Computed values

Crystal & Symmetry & experiment & Method & Magnetic moment [Bohr magnetons per atom] \\
\hline
La4RuAu & C2/c & - & r2SCAN & 0.0 \\
intermetallic Gd$_4$Ni$_2$Zn$_3$ & P2/m, No. 10 & - & r2SCAN & 0.0 \\
NiMn$_3$Sn$_2$(PO$_4$)$_6$ & P1, No. 1 & - & r²SCAN+U & 0.0 \\
Na2UMoO6 & P21/c & - & r²SCAN+U & 0.2 \\
FeNi & P63/mmc & FeNi (alloy, Fm-3m): saturation moment per atom 1.64 μB (magnetic induction) & r2SCAN & 1.8 \\
Ba2Pt2In & Immm & - & r2SCAN & 0.1 \\
MnMoTeO$_6$ & P2$_1$2$_1$2, No. 18 & - & r²SCAN+U+rVV10 & 0.0 \\
cobalt palladium germanide Co$_2$PdGe$_2$ & P4/mbm, No. 127 & - & r2SCAN & 0.0 \\
intermetallic Nb$_6$Cr$_5$Mn & Immm, No. 71 & - & r2SCAN & 0.3 \\
intermetallic Fe$_3$InSn$_2$ & P6/mmm, No. 191 & - & r2SCAN & 0.0 \\
Fe$_8$SiO$_{12}$ & P2$_1$/m, No. 11 & - & r²SCAN+U & 0.0 \\
Y$_3$CF$_3$ & R-3, No. 148 & - & r2SCAN & 0.0 \\